Calculated properties

IrMoO5 [Amm2] / PET-OMat-S (machine-learned potential) / lowest optical-branch frequency at the BZ center (negative for an imaginary mode): 59.03 cm⁻¹
orthorhombic indium monosulfide / DFT-LDA / calculated direct band gap: 1.419 eV; vs experiment: smallest direct gap = 2.58 eV (orthorhombic, single crystal, 10 K, optical absorption)
AuBiSeTe [P3m1], at p = 2 GPa / WC / near-Fermi-level density of states (DOS, window half-width ≈ 0.2 eV): 0.356 states/eV per atom / mean magnitude of the group velocity on the Fermi surface: 3.138 10⁵ m/s
CoNiSi4 [I41/amd], +1.6% uniaxial strain along [110], other dimensions held / DFT (PBE) / near-Fermi-level density of states (DOS, window half-width ≈ 0.4 eV): 0.209 states/eV per atom / E_strained − E_unstrained: 2.934 meV atom⁻¹ / tension-positive uniaxial stress: 4.487 GPa
PdFePtNi [Pmmm] / DFT-LDA / near-Fermi-level density of states (DOS, window half-width ≈ 0.2 eV): 1.016 states/eV per atom / mean magnitude of the group velocity on the Fermi surface: 2.770 10⁵ m/s / spin polarisation near the Fermi level: -56.29 % / maximum local spin moment: 2.960 μ_B
ordered In0.5Al1.5O3 [R3], biaxially strained by -0.75% in the (10-10) plane / DFT (PBEsol) / E_strained − E_unstrained: 1.466 meV atom⁻¹ / average in-plane stress (tensile positive): -3.062 GPa
ZrN [P63/mmc], -1% uniaxial strain along [0001] / PBEsol+SOC / calculated VBM–CBM gap: 0.00 eV; vs experiment: unstrained ZrN (NaCl type, Fm-3m): band gap = 0 eV (a metal, no gap)
GeBiSbTe4, sheet / DFT (PBEsol) / E_form: -0.11 eV atom⁻¹
Cd6ZnS7 [I-4m2], -3% biaxial strain in the (110) plane / Stillinger-Weber (force field) / volume per atom: 23.1 Å^3/atom
LuYNi4Si4 [C2/m], biaxially strained by +0.75% in the (001) plane / DFT (PBE) / volume per atom: 15.0 Å^3/atom
TiO2-II [Pbcn] / DFT (r2SCAN) / harmonic average of the effective mass of holes over crystal directions: 1.514 m_e; vs experiment: TiO2 (anatase, I41/amd): hole mass = 0.8 m_e (298 K)
VPtSSe3 [P3m1] / PBE+D3(BJ) / E_form: -0.53 eV atom⁻¹
IrCo2 [P-3m1], at 5 GPa / DFT (PBE) (remark: not the ground state) / near-Fermi-level density of states (DOS, window half-width ≈ 0.2 eV): 1.282 states/eV per atom / mean magnitude of the group velocity on the Fermi surface: 3.252 10⁵ m/s / spin polarisation near the Fermi level: -15.46 % / maximum local spin moment: 1.648 μ_B
Li2BaTa2O7 [I4/mmm], uniaxially strained by +1.5% along [110] / DFT (r2SCAN) / E_strained − E_unstrained: 2.094 meV atom⁻¹ / tension-positive uniaxial stress: 3.850 GPa
FeGeSi [Ima2], ferromagnetic (001) planes stacked antiferromagnetically / DFT (PBE) / near-Fermi-level density of states (DOS, window half-width ≈ 0.4 eV): 0.384 states/eV per atom / maximum local spin moment: 1.312 μ_B
Sc2Al3BN6 [P3m1] / MACE-MPA-0 (machine-learned potential) / E_form: -1.21 eV atom⁻¹
potassium metal [Im-3m] / BLYP / near-Fermi-level density of states (DOS, window half-width ≈ 0.2 eV): 0.684 states/eV per atom / mean magnitude of the group velocity on the Fermi surface: 8.765 10⁵ m/s / Poisson's ratio (Hill): 0.336; vs experiment: Poisson's ratio = 0.35 (bcc, 298 K, annealed)
HfTi2V3N6 [C2/m], +2% uniaxial strain along [001], other dimensions held / DFT (r2SCAN) / near-Fermi-level density of states (DOS, window half-width ≈ 0.4 eV): 0.556 states/eV per atom / tension-positive uniaxial stress: 9.239 GPa
Fe8Co5Ni3 [P2/m], biaxially strained by -0.8% in the (001) plane / DFT (PBEsol) / near-Fermi-level density of states (DOS, window half-width ≈ 0.4 eV): 0.955 states/eV per atom / spin polarisation near the Fermi level: -66.78 % / maximum local spin moment: 2.744 μ_B
Zr3AlC2 MAX phase / DFT (PBE) / volume per atom: 16.0 Å^3/atom
2H delafossite silver aluminum oxide / DFT (r2SCAN) / electron effective mass m*: 0.52 m_e
Sb4Se3SI4 [Pm], uniaxially strained by +1% along [100] / PBE+D3(BJ) / harmonic average of the effective mass of holes over crystal directions: 0.926 m_e / E_strained − E_unstrained: 0.243 meV atom⁻¹ / tension-positive uniaxial stress: 0.279 GPa
Ba3ZrTi2O9 [Pmm2], at p = 3 GPa / DFT (r2SCAN) / volume per atom: 13.4 Å^3/atom
Cu2ScAlO4 [P-1], with the lattice vectors of Cu2InAlO4 / SevenNet-0+D3(BJ) (machine-learned potential) / incompressibility: 125 GPa
WSTe [P-6m2] / PBE+D3(BJ) / ρ: 9.253 g/cm3 / mean NN distance: 2.572 Å / a-axis length: 3.313 Å / cell length c: 12.97 Å / average distance from the W site to its 6 nearest neighbors: 2.572 Å
zincblende Si0.5Ge0.5, ε_biax = +1.6% in the (110) plane, all other strains zero / DFT (PBE) (remark: without LO-TO splitting) / ω_max(Γ): 388 cm⁻¹; vs experiment: Si0.5Ge0.5 (diamond-type random alloy, Fd-3m): highest zone-centre phonon = 490 cm⁻¹ (film, 300 K, Raman scattering)
AlScTa2O8 [I-4] / DFT (PBE) (remark: doubtful) / harmonic average of the effective mass of holes over crystal directions: 1.488 m_e
ScInGaN3 [Imm2], ε_biax = +2.4% in the (001) plane, all other strains zero / B3LYP / calculated VBM–CBM gap: 2.48 eV
AlB5As6 [Amm2], at p = 1 GPa / GFN1-xTB (tight binding) / near-Fermi-level density of states (DOS, window half-width ≈ 0.4 eV): 0.109 states/eV per atom
MgW [Cmmm], biaxially strained by -0.75% in the (001) plane / DFT (PBEsol) / volume per atom: 16.4 Å^3/atom; vs experiment: unstrained MgW (P2/c): volume = 32.58 Å³/atom (diffraction)
silicon carbide [Amm2] / HSE06@PBE / calculated direct band gap: 1.108 eV; vs experiment: SiC (3C, F-43m): smallest direct gap = 6.0 eV (298 K)
Sc5InN6 [C2/m] / DFT (PBE) / volume per atom: 11.8 Å^3/atom